DFT results

| formula | symmetry | case | theory | result | measured |
|---|---|---|---|---|---|
| Hf₂N₅Nb₂Zr | Imm2 | with the lattice vectors of ZrTi₂Nb₂N₅ | PBE | calculated band gap 0.00 eV | - |
| Hf2CN | R-3m | +2% uniaxial strain along [0001] | LDA | lattice constant a 3.187 Å; lattice constant c 15.99 Å; density 13.57 g/cm³; mean distance to the nearest neighbour 2.266 Å; shortest distance from C to its first shell of neighbours 2.260 Å; longest distance from C to its first shell of neighbours 2.260 Å | - |
| HfSnSe2Te2 | - | sheet | RPBE | density of states within about 0.2 eV of the Fermi level 0.266 states/eV per atom | - |
| pyrochlore Dy₂O₇V₂ | - | - | PBE+U | lattice constant a 10.11 Å | a = 10.039 Å (X-ray diffraction) |